According to r2SCAN meta-GGA, Sn₄Se₅ (I4/m) has a volume per atom of 27.6 A^3/atom.
According to r2SCAN meta-GGA, Ag₃K₃SbAs (R3m) has a volume per atom of 29.4 A^3/atom.
At the WC level, HgCs₂Se₂ (C2/m) (-1.2% (001) biaxial strain) shows a volume per atom of 41.4 A^3/atom. In the lab, unstrained HgCs2Se2 (Pbam) shows a volume of 39.83 Å³/atom (100 K, diffraction).
At the DFT-LDA level, AlAgMg₂ (P6₃/mmc) shows a volume per atom of 18.5 A^3/atom.